Simulation summary

ordered Cs$_{0.5}$Rb$_{0.5}$LiSe in P4mm, No. 99 by r²SCAN+D3(BJ)-ATM => low-frequency dielectric constant 8
PdIn$_{2}$ in Fm$\bar{3}$m, No. 225 by MACE-MPA-0 (machine-learned potential) => E$_{form}$ -0.4 eV atom⁻¹
CoPt$_{3}$ in C2/m, No. 12, +3.6% biaxial strain in the (001) plane, other dimensions held by DFT-r2SCAN => lowest ω$_{opt}$(Γ) (< 0 if imaginary) 70.65 cm^-1
ordered Na$_{0.4}$K$_{0.6}$Br in C2/m, No. 12, on the lattice of Na2Tl3Br5 by DFT-HSE06 => calculated band gap 5.3 eV
La2SeO5 in Aem2, at 8 GPa by DFT-PBEsol => lowest ω$_{opt}$(Γ) (< 0 if imaginary) 57.06 cm^-1, average electronic part of the relative permittivity 4.430, n$_{avg}$ (long-wavelength limit, mean over directions) 2.105
wolframite-type ScNbO$_{4}$, on the lattice of InNbO4 by DFT-r2SCAN => calculated min. direct gap 3.884 eV [measured: unstrained ScNbO4 (monoclinic wolframite-type, P2/c): band gap = 4.8 eV (powder, UV-vis diffuse reflectance)]
ordered Ta$_{0.5}$Nb$_{0.5}$OBr$_{2}$I in Cm, No. 8, -0.8% uniaxial strain along [001] by r²SCAN+D3(BJ) => lowest ω$_{opt}$(Γ) (< 0 if imaginary) -123.3 cm^-1
BeZn$_{3}$Te$_{4}$ in P$\bar{4}$3m, No. 215 by DFT-r2SCAN (remark: without LO-TO splitting) => highest phonon wavenumber at q = 0 (without LO–TO splitting) 410 cm^-1
CoMn$_{2}$Ni in P4/mmm, No. 123, on the lattice of CoPt2Ni by HISS (remark: doubtful: a control may not isolate what it is meant to, or may not be quite as described; without LO-TO splitting) => highest phonon wavenumber at q = 0 (without LO–TO splitting) 277 cm^-1
Ba$_{2}$CoAl in R3m, No. 160 by vdW-DF-cx => E$_{form}$ 0.0 eV atom⁻¹
YCo$_{2}$Sn in Fm$\bar{3}$m, No. 225 by DFT-PBEsol => N(E) within ~0.2 eV of E$_{F}$ 0.431 states/eV per atom, mean Fermi speed 3.686 10⁵ m/s, spin polarization P close to the Fermi level 74.30 %, Hill shear modulus 67.20 GPa, VRH-averaged elastic modulus E 173.1 GPa, maximum local spin moment 0.615 Bohr magnetons
V$_{4}$C$_{2}$PS in P$\bar{6}$m2, No. 187 by SevenNet-l3i5 (machine-learned potential) => E$_{form}$ -0.7 eV atom⁻¹
B3AlP2As2 in R3m by DFT (LDA) (remark: doubtful: it includes the strain energy of another functional's geometry) => E$_{form}$ -0.1 eV atom⁻¹
Na$_{6}$OSe$_{2}$ in P$\bar{3}$m1, No. 164, on the lattice of Na6OTe2 by DFT-r2SCAN => average nearest-neighbor distance ⟨d$_{NN}$⟩ 2.498 Å, average of the 12 shortest interatomic distances from the Se site 3.328 Å
NaTlSe$_{2}$ in R3m, No. 160 by DFT-r2SCAN => electron effective mass m* 0.10 m_e
TaNiGa in F$\bar{4}$3m, No. 216, -1% biaxial strain in the (001) plane by DFT-PBEsol => V/N 15 A^3/atom
ordered Mg$_{0.5}$Zn$_{0.5}$BeS$_{2}$ in P$\bar{4}$2m, No. 111, -1% biaxial strain in the (001) plane by GW (G₀W₀@HSE06) => calculated min. direct gap 4.857 eV
Ag$_{3}$ZnIn$_{2}$ in P4/mmm, No. 123 by DFT (LDA) => N(E) within ~0.2 eV of E$_{F}$ 0.272 states/eV per atom
TaNb$_{2}$N in Cmmm, No. 65 by DFT-r2SCAN => E$_{form}$ -0.6 eV atom⁻¹
BaSO3 in P21/m by HISS => calculated min. direct gap 6.598 eV
Cd4SeTe3 in Pm, -1.5% biaxial strain in the (001) plane by bond-order (force field) (remark: without LO-TO splitting) => highest phonon wavenumber at q = 0 (without LO–TO splitting) 214 cm^-1
Na$_{2}$GeMoN$_{4}$ in I$\bar{4}$, No. 82, -1.6% uniaxial strain along [001] by DFT-PBEsol => V/N 14 A^3/atom
LiTa$_{3}$O$_{8}$ in Cm, No. 8 by DFT-PBEsol => θ$_{D}$ from the mean sound velocity 387.5 K
Ca$_{2}$MoO$_{5}$ in C2, No. 5, at 3 GPa by HSEsol => calculated band gap 4.5 eV
Ru$_{2}$AlCu in R$\bar{3}$m, No. 166, on the lattice of Ru2NiCu by HISS => calculated band gap 0.0 eV
V$_{2}$InN in P6$_{3}$/mmc, No. 194 by OFR2 => N(E) within ~0.2 eV of E$_{F}$ 0.760 states/eV per atom
PtSO$_{4}$ in I$\bar{4}$, No. 82 by mBJ (remark: doubtful) => hole eff. mass (directional harmonic avg.) 3.415 m_e
Rh$_{3}$Mg$_{2}$In in P4/mmm, No. 123 by DFT-r2SCAN => E$_{form}$ -0.5 eV atom⁻¹
Cs$_{2}$SN$_{2}$ in R$\bar{3}$m, No. 166 by DFT (LDA) => calculated min. direct gap 1.222 eV
NbCo$_{2}$Zn in Fm$\bar{3}$m, No. 225, -1.2% biaxial strain in the (001) plane by DFT-r2SCAN => V/N 13 A^3/atom
MgSeO$_{4}$ in Pmn2$_{1}$, No. 31 by DFT-HSE06 (remark: doubtful: it includes the strain energy of another functional's geometry) => E − E(Cmcm) 41.65 meV atom⁻¹
LuAlO3 in R32 by mBJ => calculated band gap 6.1 eV